Computed values

matlockite-type BaFI by HSE06@PBE -> calculated widest gap near the Fermi level 5.024 eV, calculated gap between filled and empty levels 5.024 eV
Sc₃GaN₄ [P4/mmm], point defect Ga_Sc⁰ (site 2 of 2), 32-site supercell by HSE03 -> calculated widest gap near the Fermi level 1.446 eV, calculated gap between filled and empty levels 1.446 eV
HfSiO₄ [I4̄m2], point defect B_Si, (001) biaxial strain ε∥ = +1% (ordered-cell indexing), 1 of 4 sublattice sites by PBE -> calculated widest gap near the Fermi level 4.267 eV, calculated gap between filled and empty levels 0.000 eV; vs expt.: undoped HfSiO4 (amorphous): band gap = 6.0 eV
Ga2Al2SnO8 [C2/m], P substituting for O (next to 2 Al and 1 Sn), 6.25% P by HSE06@PBE -> calculated widest gap near the Fermi level 1.923 eV, calculated gap between filled and empty levels 1.923 eV, largest spin moment on one atom 0.301 μB
ε-InSe [P-6m2], neutral Se vacancy (site 1 of 2), 32-atom cell by LDA -> calculated widest gap near the Fermi level 0.308 eV, calculated gap between filled and empty levels 0.308 eV; vs expt.: undoped InSe (P-6m2): band gap = 1.31 eV (4 K, near-band-edge photoluminescence peak)
Ga₃AlN₄ [P3m1], point defect V_N⁰ (site 2 of 4), 32-atom supercell at +3% (0001) epitaxial strain by HSE06 -> calculated widest gap near the Fermi level 1.914 eV, calculated gap between filled and empty levels 0.000 eV; vs expt.: Al0.25Ga0.75N (alloy, amorphous): optical gap = 4.1 eV (film, from transmission cutoff near 300 nm, UV-visible transmission)
SiGe₅N₈ [Pm], point defect S_N (site 1 of 8), 1 in every 16 substituted by r²SCAN -> calculated widest gap near the Fermi level 2.180 eV, calculated gap between filled and empty levels 0.000 eV
TeSe₅ [P1] by r²SCAN -> calculated widest gap near the Fermi level 1.153 eV, calculated gap between filled and empty levels 1.153 eV
Sb₄S₃Te₃ [P1], point defect V_Te⁰ (site 3 of 3), 40-site supercell by PBE0@PBE -> calculated widest gap near the Fermi level 1.246 eV, calculated gap between filled and empty levels 1.246 eV
InP [I-4m2], Zn substituting for In, under +2% of biaxial strain in the (001) plane, 1 in 16 by PBEsol -> calculated widest gap near the Fermi level 0.394 eV, calculated gap between filled and empty levels 0.000 eV; vs expt.: InP (phase not stated): band gap = 1.35 eV (direct, unstrained)
Sc₂InAlO₆ [R3], point defect V_O⁰ (site 2 of 2), 40-site supercell by PBEsol -> calculated widest gap near the Fermi level 1.968 eV, calculated gap between filled and empty levels 1.771 eV
Mg₄SnSiO₈ [P2/m], point defect V_Mg⁰ (5-fold site), 28-site supercell by SCAN -> calculated widest gap near the Fermi level 3.113 eV, calculated gap between filled and empty levels 0.167 eV
YAl₃In₂N₆ [P3m1], point defect O_N (site 1 of 6), 1 in every 24 substituted by LDA -> calculated widest gap near the Fermi level 0.920 eV, calculated gap between filled and empty levels 0.000 eV
beta-HGaO2 [Pmn21] by PBE0 -> calculated widest gap near the Fermi level 5.927 eV, calculated gap between filled and empty levels 5.927 eV; vs expt.: HGaO2 (Pnma): band gap = 4.9 eV (nanostructure, UV-vis absorption)
Pb₃ZrTi₂O₉ [Pmm2], point defect V_O⁰ (site 5 of 6), 30-site supercell by HSE06 (remark: doubtful) -> calculated widest gap near the Fermi level 1.734 eV
Hf₂N₂S [P3̄m1] by LAK -> calculated widest gap near the Fermi level 1.472 eV, calculated gap between filled and empty levels 1.472 eV